First-principles data

rev-vdW-DF2 run on Fe7Co3PdNi3 (P4mm) (remark: doubtful: it includes the strain energy of another functional's geometry) finished: E_form = 0.01 eV atom⁻¹
r²SCAN+rVV10 run on C₈H₂₄Cl₂AgN₄O₈ (P1̄, #2) finished: E_form = -0.20 eV atom⁻¹
PET-OMAD-S+D3(BJ) (machine-learned potential) run on ZnS (zinc monosulfide) (P4₂/mnm, #136) finished: E_form = -0.81 eV atom⁻¹; vs lab value: ZnS (phase not stated): formation enthalpy = -48.5 kcal/mol, or -1.05 eV/atom (298 K)
r2SCAN meta-GGA run on Ru₂ScAs₂ (I4/mmm, #139) finished: E_form = -0.64 eV atom⁻¹
r2SCAN meta-GGA run on PbBiBa₂S₆ (P4/mmm, #123) finished: E_form = -0.96 eV atom⁻¹
BEEF-vdW run on Pt₁₀TiHf (C2/m, #12) (remark: doubtful: it includes the strain energy of another functional's geometry) finished: E_form = -0.64 eV atom⁻¹
DFT-LDA run on PbSn₃Pd₂ (Pn3̄m, #224) (remark: doubtful: it includes the strain energy of another functional's geometry) finished: E_form = -0.34 eV atom⁻¹
DFT-LDA run on GeBi₂Sb₂Te₇ (P3̄m1, #164) (remark: doubtful: it includes the strain energy of another functional's geometry) finished: E_form = -0.13 eV atom⁻¹
DFT-LDA run on AgNiMg₂ (Fm3̄m, #225) finished: E_form = -0.16 eV atom⁻¹
DFT (PBEsol) run on TiCo4Ge3 (I4/mmm) finished: E_form = -0.32 eV atom⁻¹
MACE-MPA-0 (machine-learned potential) run on Sn₄Ni₃Pt₂ (P3m1, #156) finished: E_form = -0.37 eV atom⁻¹
DFT (PBEsol) run on eta-Cu2In (P63/mmc) finished: E_form = 0.06 eV atom⁻¹; vs lab value: formation enthalpy = -24 kJ/mol (η)
PET-MAD-S 1.6+D3(BJ) (machine-learned potential) run on ZrAg₂Cs₂Se₄ (P1, #1) finished: E_form = -1.06 eV atom⁻¹
DFT (PBEsol) run on BaIn2 (Imma) finished: E_form = -0.55 eV atom⁻¹
r2SCAN meta-GGA run on NiFe₃Cu₄ (P4̄m2, #115) (remark: doubtful: it includes the strain energy of another functional's geometry) finished: E_form = 0.11 eV atom⁻¹
DFT-LDA run on C₄H₄Cl₂HgN₂ (C2/c, #15) finished: E_form = -0.24 eV atom⁻¹
MACE-MPA-0+D3(BJ) (machine-learned potential) run on Sb₂Te₃ (diantimony tritelluride) (P2₁/m, #11) (remark: doubtful: it relaxed to a cell whose proportions differ from the given one's by over 8%) finished: E_form = -0.06 eV atom⁻¹; vs lab value: Sb2Te3 (R-3m): formation enthalpy = -59.05 kJ/mol (powder, 298 K, EMF with glycerol electrolyte)
DFT (PBEsol) run on In6S2OSe6 (Imm2) finished: E_form = -0.56 eV atom⁻¹
r2SCAN meta-GGA run on Cu₂Ag₇ (I4/mmm, #139) finished: E_form = 0.05 eV atom⁻¹
PBEsol+D3(BJ) run on In6P4AsSb (P3m1) (remark: doubtful: it includes the strain energy of another functional's geometry) finished: E_form = -0.08 eV atom⁻¹
BLYP run on Au₄NbMg₃ (P4/mmm, #123) finished: E_form = -0.51 eV atom⁻¹
DFT-LDA run on CsNaMgCdBi2 (Pmm2) finished: E_form = -0.42 eV atom⁻¹
SevenNet-l3i5 (machine-learned potential) run on Al₇CoTa₂Ti₂ (Imm2, #44) finished: E_form = -0.39 eV atom⁻¹
rev-vdW-DF2 run on MoZrSe₂Te₂ (P3̄m1, #164) finished: E_form = -0.56 eV atom⁻¹